DFT results

We ran r2SCAN+rVV10 on hexagonal Pb3Sc5 [P63/mcm] and found that its compression modulus is 75 GPa. We ran DFT (r2SCAN) on the (10-10) surface plane of hexagonal Tl3Pd2Gd3 [P-62m] and found that its surface energy γ is 1.02 J/m². When the (110) surface plane of famatinite Ga3InAs4 is calculated with DFT (r2SCAN), the surface energy γ is 0.67 J/m². When the (10-10) surface plane of hexagonal Cu4Hf3Ge2 [P-62m] is calculated with learned potential, on a structure that it relaxed and DFT didn't, the E_ads of CO (MLIP energy and geometry, no DFT relaxation) is -2.04 eV. When the (10-14) surface plane of rhombohedral Ir2Ba3O9 [R-3m] is calculated with DFT (r2SCAN), the surface energy γ is 0.75 J/m². When triclinic CuSeO3 [P-1] is calculated with DFT (r2SCAN), the largest site-resolved magnetic moment is 0.67 μ_B, the saturation magnetisation μ_0M_s is 0.00 T and the energy gain of the FM state over the most stable alternative spin configuration is -17 meV per magnetic atom. As measured, CuSeO3 (Pnma) has a saturation moment per atom of 0.16 μB (powder, SQUID magnetometry in 1 T). As measured, CuSeO3 (monoclinic, P21/c) has an ordered moment of 0.73 μB (for Cu, 1.5 K, neutron diffraction). When rhombohedral Cu16YGd15O48 [R3] is calculated with hybrid DFT (HSE06), the atomic volume is 10.8 Å3/atom. We ran DFT (r2SCAN) on triclinic W15Sc16PdN48 [P1] and found that its atomic volume is 11.6 Å3/atom. We ran hybrid DFT (HSE06) on triclinic SnHgAg2Te2S2 [P1] and found that its calculated E_g is 0.77 eV. When chalcopyrite CdSiAs2 [I-42d] is calculated with hybrid DFT (HSE06), the calculated E_g is 1.32 eV. Experiment gives it a band gap of 1.52 eV. We ran DFT (r2SCAN) on monoclinic Co2PS3 [P21] and found that its magnetization M is 0.17 μ_B/atom. We ran DFT (r2SCAN) on LaGd3Mo6O24 [P1] (remark: the magnetic order is undecided) and found that its magnetization M is 0.62 μ_B/atom. We ran DFT (r2SCAN) on rhombohedral InZn2SbO6 [R3] and found that its compression modulus is 184 GPa. We ran r2SCANh on monoclinic Cu15AgBa16O24 [Cm] and found that its atomic volume is 21.2 Å3/atom. When trigonal Al2MgSi2 [P-3m1] is calculated with DFT (r2SCAN), the formation energy is -0.03 eV/atom. We ran the study of a defect (r2SCAN, against HSE06's band edges) on B(Si) in tetragonal CaSiP2 [P41212] and found that its defect formation energy E_f (E_F at midgap, most favorable chemical potentials) is 1.82 eV. We ran DFT (r2SCAN) on cubic SnZnMg [F-43m] and found that its magnetization M is 0.00 μ_B/atom. We ran r2SCAN+rVV10 on the (100) surface plane of cubic ScB12 and found that its surface energy γ is 2.79 J/m². When the (111) surface plane of tetragonal Ga2ZrMg [P4/mmm] is calculated with RPBE, the RPBE E_ads(NH3, molecular) is -0.61 eV. We ran DFT (r2SCAN) on tetragonal Ru2MgO6 [P42/mnm] and found that its formation energy is -1.53 eV/atom. When C(i) in orthorhombic Sc2Se3 [Fddd] is calculated with r2SCAN, against HSE06's band edges, the donor ionization energy is 1.01 eV and the energy separation between the deepest defect level and the nearest band edge is 0.45 eV. When rhombohedral BiTmO3 [R3c] is calculated with hybrid DFT (HSE06), the atomic volume is 15.7 Å3/atom. We ran DFT (r2SCAN) on CrBO3 [R-3c] and found that its largest site-resolved magnetic moment is 2.44 μ_B, its saturation magnetisation μ_0M_s is 0.00 T and its energy gain of the FM state over the most stable alternative spin configuration is -3 meV per magnetic atom. When trigonal Ta32SnSr7O88 [P312] is calculated with hybrid DFT (HSE06), the calculated E_g is 3.59 eV.